Calculated properties

With HSE, we obtain for Sr$_{2}$PtGeO$_{6}$ [R$\bar{3}$] a calculated minimum vertical gap between the valence and conduction bands of 1.81 eV and a calculated E$_{g}$ (with SOC) of 1.91 eV. Calculations on SO$_{3}$ (sulphur trioxide) [I$\bar{4}$2d] with HSE yield a calculated minimum vertical gap between the valence and conduction bands of 7.68 eV. Calculations on Cs$_{6}$As$_{2}$Se$_{7}$ [P$\bar{1}$] with HSE06+D3 yield a calculated minimum vertical gap between the valence and conduction bands of 1.84 eV and a calculated density of 4.49 g/cc. With HSE, we obtain for MoAsTe$_{2}$ [P$\bar{3}$m1] a calculated minimum vertical gap between the valence and conduction bands of 1.39 eV and a calculated E$_{g}$ (with SOC) of 0.95 eV. Calculations on NaTaN$_{2}$ [R$\bar{3}$m] with HSE yield a calculated minimum vertical gap between the valence and conduction bands of 2.92 eV and a calculated E$_{g}$ (with SOC) of 2.18 eV. With HSE, we obtain for tetragonal lithium mercury tin telluride (Li2HgSnTe4) [I-4] a calculated minimum vertical gap between the valence and conduction bands of 1.74 eV. Calculations on TiGeO4 [I-4m2] with HSE yield a calculated minimum vertical gap between the valence and conduction bands of 4.30 eV. With HSE, we obtain for MgCd3Sb8Si2Br16 [P3m1] a calculated minimum vertical gap between the valence and conduction bands of 1.41 eV. Calculations on Ba$_{3}$SiO$_{5}$ (tribarium silicate) [I4/mcm] with HSE yield a calculated minimum vertical gap between the valence and conduction bands of 5.04 eV and a calculated E$_{g}$ (with SOC) of 4.98 eV. With r2SCAN+U, we obtain for WTeO$_{6}$ [Imma] a calculated minimum vertical gap between the valence and conduction bands of 3.17 eV. With HSE, we obtain for mullite-type Bi$_{2}$Ga$_{4}$O$_{9}$ a calculated minimum vertical gap between the valence and conduction bands of 4.39 eV, a calculated E$_{g}$ (with SOC) of 4.17 eV, a calculated density of 7.10 g/cc and an E$_{compound}$ − E$_{competing}$ phases of -22 meV atom⁻¹. Measurements on it find a band gap of 2.75 eV (powder). With HSE, we obtain for BiSc$_{3}$S$_{6}$ [P2$_{1}$/m] a calculated minimum vertical gap between the valence and conduction bands of 2.46 eV and a calculated E$_{g}$ (with SOC) of 1.97 eV. Calculations on Cs$_{2}$(N$_{3}$)I [I4/mmm] with HSE yield a calculated minimum vertical gap between the valence and conduction bands of 5.35 eV. With HSE, we obtain for Ba$_{3}$SnO [P6$_{3}$/mmc] a calculated minimum vertical gap between the valence and conduction bands of 0.55 eV and a calculated E$_{g}$ (with SOC) of 0.38 eV. With HSE, we obtain for Sr$_{3}$Yb$_{2}$As$_{3}$ [P6$_{3}$/mcm] a calculated minimum vertical gap between the valence and conduction bands of 0.16 eV. With HSE, we obtain for Mg$_{2}$CdZnTe$_{4}$ [I$\bar{4}$] a calculated minimum vertical gap between the valence and conduction bands of 2.53 eV and a calculated E$_{g}$ (with SOC) of 2.23 eV. With HSE, we obtain for CuZnGa$_{2}$Al(NH$_{3}$)Se$_{5}$S [Pmn2$_{1}$] a calculated minimum vertical gap between the valence and conduction bands of 1.18 eV. With HSE, we obtain for PtIr$_{6}$Sb$_{6}$Te$_{4}$S$_{6}$ [P1] a calculated minimum vertical gap between the valence and conduction bands of 1.13 eV and a calculated E$_{g}$ (with SOC) of 0.94 eV. Calculations on Ba$_{11}$PbBi$_{8}$W$_{4}$O$_{36}$ [P1] with HSE yield a calculated minimum vertical gap between the valence and conduction bands of 3.02 eV. With r2SCAN+U+rVV10, we obtain for CuGeO$_{3}$ (copper germanate) [C2/m] a calculated minimum vertical gap between the valence and conduction bands of 2.76 eV. When CuGeO3 (dehydrated dioptase type, R-3) is measured, the band gap is 3.47 eV (powder, 300 K, UV-VIS reflectance). With HSE, we obtain for GdSnI$_{8}$O$_{23}$Cl [P1] a calculated minimum vertical gap between the valence and conduction bands of 3.93 eV. With HSE, we obtain for ordered GaSb$_{0.75}$As$_{0.25}$ [C2] a calculated minimum vertical gap between the valence and conduction bands of 0.91 eV and a calculated E$_{g}$ (with SOC) of 0.70 eV. As measured, GaSb0.75As0.25 (alloy, F-43m) has a band gap of 0.68 eV (polycrystal, 300 K, optical). With HSE, we obtain for In$_{2}$(CO$_{3}$)$_{3}$ [R$\bar{3}$c] a calculated minimum vertical gap between the valence and conduction bands of 5.54 eV, a calculated E$_{g}$ (with SOC) of 5.51 eV, a calculated density of 3.66 g/cc and an E$_{compound}$ − E$_{competing}$ phases of -7 meV atom⁻¹. With HSE, we obtain for WONH [P3m1] a calculated minimum vertical gap between the valence and conduction bands of 3.32 eV.